Computed values

| Formula | Space group | Case | Theory | Remark | Result | expt. |
|---|---|---|---|---|---|---|
| (010) Sr<sub>3</sub>Ir<sub>2</sub>Ga<sub>4</sub> surface | C2/m | 4.5 Å thick film | HSE06 | - | calculated band gap 0.00 eV | - |
| (100) Ti<sub>2</sub>Ag<sub>3</sub> surface | P4/nmm | 5.0 Å thick film | SevenNet-0 (machine-learned potential) | - | surface energy 1.28 J/m² | - |
| MoCu | P4/mmm | (110) surface, 7.2 Å film | optB86b-vdW | - | work function 4.46 eV | - |
| In<sub>2</sub>SbBi | P-4m2 | Al substituting for In, substitution level 1/16 | r²SCAN | - | substitution energy 0.10 eV | - |
| (101) Sc<sub>3</sub>PdNi<sub>2</sub> surface | P4/mmm | 12.0 Å thick film | rMS-RPBEl | - | density of states within about 0.2 eV of the Fermi level 0.704 states/eV per atom | - |
| (001) zirconium disulfide surface | Fd-3m | 12.9 Å thick film | r2SCAN+SOC | - | ionization potential 6.09 eV | ZrS2 (P-3m1): ionisation energy = 6.9 eV (single crystal, (001) face, photoemission threshold) |
| CuTiO3 | P-1 | neutral Ti vacancy, 30-atom cell | LDA | doubtful | net spin moment of the cell 0.183 μB; largest spin moment on one atom 0.085 μB | - |
| KHBr2 | P63/mmc | - | PBEsol | without LO-TO splitting | top optical phonon 1491 cm⁻¹ | - |
| CeIrIn<sub>5</sub> | P4/mmm | - | PBEsol | - | density of states within about 0.4 eV of the Fermi level 1.130 states/eV per atom; spin polarisation near the Fermi level 38.28 %; largest spin moment on one atom 0.588 μB | - |
| Zr<sub>3</sub>CoRuSn<sub>3</sub> | P-62c | - | BLYP | doubtful: it includes the strain energy of another functional's geometry | energy of formation -0.27 eV per atom | - |
| In<sub>2</sub>Ga<sub>2</sub>PAs<sub>3</sub> | C2 | Ge substituting for As (site 1 of 2), substitution level 1/12 | PET-OMat-S+D3(BJ) (machine-learned potential) | - | substitution energy 0.94 eV | - |
| La<sub>2</sub>Au<sub>3</sub>GaAl<sub>4</sub> | P-4m2 | neutral vacant Al site (site 3 of 3), 30-site supercell, all Δμ = 0 relative to the elemental phases | r2SCAN+SOC | doubtful: it includes the strain energy of another functional's geometry | defect formation energy 1.69 eV | - |
| LaZn<sub>2</sub>Al<sub>2</sub> | I4/mmm | Hg substituting for Al, substitution level 1/10 | r2SCAN+SOC | - | density of states within about 0.4 eV of the Fermi level 0.331 states/eV per atom | - |
| BaCaN<sub>4</sub> | C2 | neutral Ca on the Ba site, 24-site supercell, all Δμ = 0 relative to the elemental phases | PET-MAD-S 1.6 (machine-learned potential) | - | defect formation energy 0.27 eV | - |
| Zr<sub>2</sub>N<sub>2</sub>Se | P6<sub>3</sub>/mmc | - | HSE06 | - | energy of formation -1.80 eV per atom | - |
| Nb6Mo | C2/m | (100) surface, 5.1 Å film | PET-OMAD-S (machine-learned potential) | - | surface energy 2.45 J/m² | - |
| Ti<sub>3</sub>Rh<sub>3</sub>Pt<sub>3</sub>CuPd<sub>2</sub> | P-1 | - | AM05 | doubtful: it includes the strain energy of another functional's geometry | energy of formation -0.71 eV per atom | - |
| (11-20) BaSrPtZn surface | R3m | 4.4 Å thick film | HSE06 | - | calculated band gap 0.00 eV | - |
| (100) HfZrSn<sub>2</sub>S<sub>8</sub> surface | I-4m2 | 8.3 Å thick film | SCAN+rVV10 | - | calculated band gap 0.86 eV | - |
| Ru4AuAl5 | P4/mmm | - | LDA | doubtful: it includes the strain energy of another functional's geometry | energy of formation -0.62 eV per atom | - |
| Y<sub>3</sub>Sc<sub>7</sub> | C2/m | - | PET-MAD-S 1.6 (machine-learned potential) | - | bulk modulus 45 GPa | - |
| Hf<sub>3</sub>Rh<sub>2</sub>PdAl<sub>3</sub> | P-62m | - | PBEsol | without LO-TO splitting | top optical phonon 334 cm⁻¹ | - |
| Ag5In2Sn2 | P-1 | (001) surface, 11.2 Å film | optPBE-vdW | - | density of states within about 0.2 eV of the Fermi level 0.332 states/eV per atom | - |
| Pd<sub>4</sub>Ag<sub>3</sub> | - | slab cut parallel to the (101) plane, t<sub>film</sub> ≈ 8 Å, surface ∥ parent {771}_cubic, outermost Ag → Zn | r²SCAN | - | density of states within about 0.2 eV of the Fermi level 0.714 states/eV per atom | - |
| La3Ir7Rh2 | C2/m | - | r2SCAN+rVV10 | - | density of states within about 0.4 eV of the Fermi level 0.824 states/eV per atom | - |
| (11-20) TiMoC surface | R3m | 7.5 Å thick film | r2SCAN+SOC | doubtful: the cells may differ in a second way, such as a distortion that only some of them made, so their differences needn't come from the stated change | density of states within about 0.2 eV of the Fermi level 0.720 states/eV per atom | - |
| (110) PdNi<sub>2</sub>Al<sub>3</sub> surface | P4/mmm | 8.2 Å thick film | LDA | - | work function 4.96 eV | - |
| CrPt2Al4 | C2/m | Ga substituting for Al (11-fold site), 1 in 24 | r²SCAN | doubtful: it includes the strain energy of another functional's geometry | substitution energy 0.61 eV | - |
| Fe5Pt4Ni7 | Pmmm | - | r2SCAN+rVV10 | - | density of states within about 0.4 eV of the Fermi level 0.629 states/eV per atom; spin polarisation near the Fermi level -58.80 %; largest spin moment on one atom 3.372 μB | - |
| Ga<sub>8</sub>Te<sub>5</sub>SeS<sub>2</sub> | Pm | - | PET-OMAD-S+D3(BJ) (machine-learned potential) | - | shear modulus (Hill average) 19.48 GPa; Young's modulus (Hill average) 49.17 GPa; highest zone-centre vibration of the computed cell 312.4 cm⁻¹; energy of mixing from Ga8Te5Se3 and Ga8Te5S3 in the Pm structure 1.741 meV/atom; Poisson's ratio (Hill average) 0.262 | - |
| (100) SrCoRuGe<sub>2</sub> surface | I-4m2 | 8.2 Å thick film | LDA | doubtful: it includes the strain energy of another functional's geometry | surface energy 1.67 J/m² | - |
| (11-20) Bi<sub>2</sub>Sb<sub>2</sub>Te<sub>3</sub> surface | R-3m | 8.7 Å thick film | PBEsol+D3(BJ) | doubtful: it includes the strain energy of another functional's geometry | surface energy 0.71 J/m² | - |